Computed values

- monoclinic Ga3Al3As2N4 in Cm, no. 8: PET-OMat-S (machine-learned potential) atomic volume 14.3 A^3/atom
- tetragonal NaYGe2O6 in P4/mmm, no. 123, at 4 GPa: PBEsol (remark: doubtful) reciprocal of the direction-averaged inverse hole effective mass 1.998 m0
- hexagonal FeGe in P6/mmm: PBEsol atomic volume 13.9 A^3/atom; vs experimental value: FeGe (P213): volume = 12.89 Å³/atom (diffraction)
- cubic Cu6AsPO8 in P23, no. 195: vdW-DF (remark: doubtful) average DOS within approximately ±0.4 eV of the Fermi level 0.202 states/eV per atom
- Mg3ZnGe2O8 in R-3m, on the lattice of Mg3ZnSi2O8: PBEsol mean NN distance 1.842 angstrom, Ge-site bond length averaged over the 4 nearest neighbours 1.772 angstrom
- tetragonal RbPbI2Br in P4/mmm, no. 123: rVV10 electron effective mass m* 0.18 m0
- NaPt2S3 in R-3m: PBEsol atomic volume 20.3 A^3/atom
- monoclinic MnFe4Pt2Pd3 in Pm, no. 6: PET-OMat-S (machine-learned potential) atomic volume 14.1 A^3/atom
- tetragonal SnGe4Se2Te3 in I4mm, no. 107: LDA atomic volume 25.3 A^3/atom
- rhombohedral Cd2SnGeO6 in R3, no. 146: PBE atomic volume 11.9 A^3/atom
- rhombohedral Nb2CN in R-3m, no. 166, +1.2% biaxial strain in the (0001) plane: PBE calculated electronic band gap 0.00 eV
- monoclinic Pt2Pd2GeSi3 in Pm, no. 6: MACE-MPA-0 (machine-learned potential) formation energy -0.58 eV atom⁻¹
- γ-copper(I) iodide in F-43m, no. 216, -2.25% biaxial strain in the (111) plane: PBEsol (remark: doubtful) low-frequency dielectric constant 7.6; vs experimental value: unstrained CuI (F-43m): static permittivity = 6.5 (experimental value quoted from Hanson et al.)
- corundum vanadium sesquioxide in R-3c, no. 167, +1.5% biaxial strain in the (0001) plane: PBEsol largest atomic spin magnetic moment 1.026 μ_B, E(ε) − E(0) 3.961 meV/atom, direction-averaged in-plane stress σip (positive for tension) 4.634 GPa; vs experimental value: unstrained V2O3 (R-3c): ordered moment = 1.2 μB (for V)
- rhombohedral GaAlNSb in R3m, no. 160: revTPSS (remark: doubtful) average DOS within approximately ±0.2 eV of the Fermi level 0.340 states/eV per atom
- alpha-quartz silica: PBEsol calculated electronic band gap 5.72 eV; vs experimental value: band gap = 8.6 eV (XPS valence edge plus core-level electron energy loss onset)